First-principles data

When CrFe7 (space group I4/mmm) is calculated with r²SCAN, the average volume per atom is 11.8 A^3/atom.
When La₃Rh₄Pb₁₃ (space group Pm3̄n) is calculated with r²SCAN, the average volume per atom is 25.9 A^3/atom.
When FrY2CuS4 (space group Cmcm) is calculated with r²SCAN, the average volume per atom is 24.8 A^3/atom.
We ran r2SCAN+rVV10 on Rb2PtHgH6 (space group P-3m1) and found that its average volume per atom is 21.6 A^3/atom.
When Sr₂MgNi₄Ge₃ (space group P4̄m2) is calculated with r²SCAN, the average volume per atom is 17.7 A^3/atom.
When Sc₄RhAl₁₂ (space group Im3̄m) is calculated with r²SCAN, the average volume per atom is 17.2 A^3/atom.
We ran r²SCAN on Cu₂O(AsO₄) (space group Pc) and found that its average volume per atom is 12.3 A^3/atom. In experiments on Cu2O(AsO4) (Pnnm), the volume is 13.06 Å³/atom (diffraction).
When La2Fe14C (space group P42/mnm) is calculated with r²SCAN, the average volume per atom is 13.9 A^3/atom.
When Zr₂Ni₃Ga₅ (space group Cmc2₁) is calculated with r²SCAN, the average volume per atom is 14.9 A^3/atom.
We ran r²SCAN on ordered Li₂Mg₀.₅Cd₀.₅Sn (space group P4̄m2) and found that its average volume per atom is 19.4 A^3/atom.
We ran r²SCAN on TiVC (space group I4̄2d) and found that its average volume per atom is 12.0 A^3/atom.
When Cr₅Ir₆Al (space group Immm) is calculated with r²SCAN, the average volume per atom is 13.6 A^3/atom.
When ZnPuO₄ (space group Pnc2) is calculated with r2SCAN+U, the average volume per atom is 12.8 A^3/atom.
When ordered SrMg₀.₅Zn₀.₅Ag (space group Ibam) is calculated with r²SCAN, the average volume per atom is 27.1 A^3/atom.
We ran r²SCAN on Hf₄ZnAlC₂ (space group P6̄m2) and found that its average volume per atom is 16.4 A^3/atom.
We ran r²SCAN on CaAuGe (space group Pnma) and found that its average volume per atom is 21.0 A^3/atom. When it is measured, the volume is 20.76 Å³/atom (diffraction).